Calculated properties

Calculations on InAl₅N₄As₂ [R3, no. 146] (+1.6% biaxial strain in the (0001) plane) with vdW-DF3-opt2 yield a cell volume per atom of 16.3 Å³ per atom.
With N12, we obtain for Zr2NiPb [P21/m] a DOS near EF (about ±0.2 eV) of 1.094 states/eV per atom.
Calculations on HgSn₂Se₂Te [P3m1, no. 156] with optB86b-vdW (remark: doubtful: it includes the strain energy of another functional's geometry) yield an E_form of -0.30 eV per atom.
With LDA, we obtain for GaAl₂NP₂ [Imm2, no. 44] (remark: doubtful: it includes the strain energy of another functional's geometry) an E_form of -0.67 eV per atom.
Calculations on CoMo₃ [Immm, no. 71] (+0.5% uniaxial strain along [001]) with r2SCAN yield a lattice constant a of 3.135 Å, a b-axis lattice constant of 4.332 Å, a c-axis length of 8.667 Å, a D_calc of 9.786 g/cm3, an average distance from each atom to its closest neighbor of 2.650 Å and a shortest Co–neighbor distance in the first coordination shell of 2.673 Å.
With PET-OMat-S (machine-learned potential), we obtain for Sc₃CoIn₂ [P4/mmm, no. 123] (+2.4% biaxial strain in the (110) plane) a minimum optical phonon frequency ω_min at the Γ point (imaginary modes negative) of 63.48 cm-1.
Calculations on Nb3Mo3AgAl [R3] with PBEsol yield a DOS near EF (about ±0.2 eV) of 1.063 states/eV per atom, a Voigt–Reuss–Hill shear modulus of 79.06 GPa, a polycrystalline Young's modulus (Hill) of 210.2 GPa, a C11 of 304.9 GPa, a C12 of 142.6 GPa and a C13 of 167.3 GPa.
Calculations on fergusonite LaNbO₄ (+1% biaxial strain in the (010) plane) with PET-OMAD-S (machine-learned potential) yield a cell volume per atom of 14.1 Å³ per atom. As measured, unstrained LaNbO4 (C2/c) has a volume of 13.85 Å³/atom (diffraction).